Computed values

C2H6Zn (P2_1/c, No. 14), P = 2 GPa
functional: HSE06+D3
average electron effective mass: 1.39 m_e

VW (R-3m, No. 166)
functional: RPA@r²SCAN
ΔH_f: 0.34 eV/atom

Sc2NbB6 (P6/mmm, No. 191), applied [11-20]–[1-100] shear of +3.6%
functional: r2SCAN
electronic density of states near the Fermi level (within about 0.2 eV): 0.176 states/eV per atom
strain energy: 10.33 meV per atom
shear stress: 9.592 GPa

CoPtNi2 (P4/mmm, No. 123)
functional: PBEsol
remark: doubtful
mean magnitude of the group velocity on the Fermi surface: 2.521 10⁵ m/s

Li3TaO4 (Pmn2_1, No. 31)
functional: r2SCAN
atomic volume: 11.1 Å3/atom
expt.: Li3TaO4 (C2/c): volume = 9.43 Å³/atom (293 K, diffraction)

InPbSb (P6_3mc, No. 186), biaxially strained by -3% in the (0001) plane
functional: TM
atomic volume: 29.2 Å3/atom

V10MnCuSi4 (I-42m, No. 121), P = 20 GPa
functional: LDA
theoretical band gap: 0.00 eV

FeCoGa (I4mm)
functional: r2SCAN
electronic density of states near the Fermi level (within about 0.2 eV): 0.532 states/eV per atom
mean magnitude of the group velocity on the Fermi surface: 4.631 10⁵ m/s
spin polarisation in the vicinity of the Fermi level: -46.15 %
highest spin moment of any atom: 2.842 Bohr magnetons